| crystal | symmetry | theory | formation energy [eV/atom] | experimental value |
|---|---|---|---|---|
| orthorhombic K$_{2}$ZnTe$_{2}$ | Imm2 | r2SCAN | -0.95 | - |
| NaOH·2H2O | Pmm2 | r2SCAN+rVV10 | -1.20 | - |
| PbCl2-type BaBrCl | - | HSE06 | -2.64 | - |
| cubic LiMnCoNi | F$\bar{4}$3m | PBE | 0.11 | - |
| K2AgF5 | C2 | r2SCAN | -2.12 | - |
| Cs2NaInP2 | Ibam | HSEsol | -0.52 | - |
| cubic B$_{2}$O$_{3}$ | I2$_{1}$3 | PBE | -2.37 | B2O3 (phase not stated): formation enthalpy = -1272.8 kJ/mol (298 K) |
| ilmenite-type MgTiO$_{3}$ | - | r2SCAN+U | -3.25 | formation enthalpy = -1570 kJ/mol, or -3.26 eV/atom (298 K, Kubaschewski's thermochemical tables) |